First-principles data

With PBEsol, we obtain for the (100) facet of Ba<sub>2</sub>MgS<sub>2</sub>I<sub>2</sub> in I4/mmm (film thickness 5.0 Å) a CBM depth below vacuum of 2.48 eV.

With PBEsol, we obtain for AgSn<sub>2</sub>InTe<sub>4</sub> in P2/m a DOS within ~0.4 eV of E<sub>F</sub> of 0.369 states/eV per atom.

Experiment gives Ba2IrO4 (I4/mmm) a band gap of 0.11 eV (film, 295 K, optical absorption edge). With HISS, we obtain for a S-for-O substitution in Ba<sub>2</sub>IrO<sub>4</sub> in P4/mmm (1 in every 16 substituted) (remark: not the ground state) a theoretical max. energy gap near E<sub>F</sub> of 2.318 eV, a theoretical energy gap between occupied and unoccupied states of 2.318 eV, a net μ<sub>spin</sub> per cell of 12 μB and a maximum local spin moment of 1.492 μB.

As measured, undoped Cu2ZnSiTe4 (tetragonal, I-42m) has a band gap of 1.47 eV. With r2SCAN, we obtain for a Na-for-Cu substitution in stannite-type Cu<sub>2</sub>ZnSiTe<sub>4</sub> (1 in every 10 substituted) a theoretical max. energy gap near E<sub>F</sub> of 0.537 eV and a theoretical energy gap between occupied and unoccupied states of 0.537 eV.

Calculations on a neutral vacant Te site (site 2 of 4) in InSbSTe<sub>2</sub> in P1 (30-atom cell, chemical potentials of the pure elements) with HSE06+D3(BJ) (remark: doubtful: it includes the strain energy of another functional's geometry) yield an E<sub>f</sub> of 1.37 eV.

Calculations on the (101) facet of Tl<sub>2</sub>SeBr<sub>6</sub> in I4/m (film thickness 11.8 Å) with HSE06 yield an average nearest-neighbor distance ⟨d<sub>NN</sub>⟩ of 2.744 Å, a slab thickness between the outermost nuclei of 9.210 Å and a shortest interatomic contact of 2.498 Å.

Calculations on the (010) surface of AgSbS2 in P2/c (11.4 Å film) with LDA yield a CBM depth below vacuum of 4.10 eV.

With r2SCAN, we obtain for the (10-11) facet of Sr<sub>3</sub>Bi<sub>2</sub> in R-3c (film thickness 10.4 Å) an ionization potential of 3.47 eV.